Computed values

Within HSE, monoclinic SrCaTi₂SnO₈ (Cm, #8) is found to have a volume of 13.4 Å³/atom.
Within GGA-PBEsol, tetragonal Y₄Ge₂N (I4/mmm, #139) is found to have a volume of 22.2 Å³/atom.
Ruddlesden-Popper Sr₂TiO₄ (+0.5% (110) biaxial strain) was studied in SCAN+rVV10, where its volume equals 13.6 Å³/atom. Experiment gives unstrained Sr2TiO4 (I4/mmm) a volume of 13.58 Å³/atom (diffraction).
Within GGA-PBEsol, rhombohedral Sc₂InAlN₄ (R3̄m, #166) (-1.5% (0001) biaxial strain) is found to have a volume of 10.6 Å³/atom.
Within N12, tetragonal HfPdZn₂ (P4/mmm, #123) is found to have a volume of 16.1 Å³/atom.
InSe (C2/m) (+1.5% biaxial strain in the (100) plane) was studied in rVV10 (remark: doubtful: it relaxed to a cell whose proportions differ from the given one's by over 8%), where its volume equals 28.6 Å³/atom.
Sr2BiSbO6 (R-3) was studied in SCAN+rVV10, where its volume equals 14.7 Å³/atom.
Within GGA-PBEsol, rhombohedral Mg₃Hg₂Te₅ (R3m, #160) (P = 4 GPa) is found to have a volume of 31.0 Å³/atom.
Hf2TiCN2 (Imm2) was studied in GGA-PBEsol, where its volume equals 11.0 Å³/atom.
CuAu-ordered CuInS2 (P-4m2) (+1% biaxial strain in the (001) plane) was studied in GGA-PBEsol, where its volume equals 20.9 Å³/atom. When unstrained CuInS2 (I-42d) is measured, the volume is 21.22 Å³/atom (diffraction).
Within BEEF-vdW, 2H-MoTe₂ is found to have a volume of 26.9 Å³/atom. Measurements on it find a volume of 24.96 Å³/atom (diffraction).
rhombohedral BeCd₂Zn₅S₈ (R3m, #160) was studied in MACE-MPA-0 (machine-learned potential), where its volume equals 20.9 Å³/atom.
Within HSE, chalcopyrite ZnGeAs2 (I-42d) is found to have a volume of 22.8 Å³/atom. Experiment gives ZnGeAs2 (I-42d) a volume of 22.40 Å³/atom (diffraction).
trigonal Hf₃C₂ (P3̄m1, #164) was studied in r²SCAN+SOC, where its volume equals 14.8 Å³/atom.
orthorhombic Sc₅In₃N₈ (Immm, #71) was studied in PET-OMAD-S (machine-learned potential), where its volume equals 11.7 Å³/atom.
Within MACE-MPA-0 (machine-learned potential), wolframite-type GaTaO₄ (uniaxial [100] strain of +0.5%) is found to have a volume of 11.0 Å³/atom.
M-YTaO₄ (uniaxial [100] strain of +3%) was studied in HSE, where its volume equals 12.3 Å³/atom. In experiments on unstrained YTaO4 (P2/c), the volume is 12.21 Å³/atom (diffraction).
Within LDA, tetragonal Sr₂IrH₅ (I4mm, #107) is found to have a volume of 13.1 Å³/atom.
orthorhombic SrSi (Pnma, #62) was studied in GGA-PBEsol, where its volume equals 26.6 Å³/atom. As measured, SrSi (Cmcm) has a volume of 27.64 Å³/atom (diffraction).
rhombohedral InGa₃P₂As₂ (R3m, #160) was studied in r²SCAN+SOC, where its volume equals 22.8 Å³/atom.
cubic perovskite CsYbCl₃ (Pm3̄m, #221) was studied in GGA-PBEsol (remark: doubtful), where its volume equals 29.6 Å³/atom.
Within HSE12s, tetragonal ScAuAg (I4mm, #107) (uniaxial [110] strain of +2%) is found to have a volume of 18.9 Å³/atom.
Within r²SCAN+D3(BJ), chalcopyrite CuGaSe2 (I-42d) is found to have a volume of 21.5 Å³/atom. In the lab, it shows a volume of 21.76 Å³/atom (293 K, diffraction).
cubic HfTiTa₄ (F4̄3m, #216) was studied in r²SCAN, where its volume equals 19.3 Å³/atom.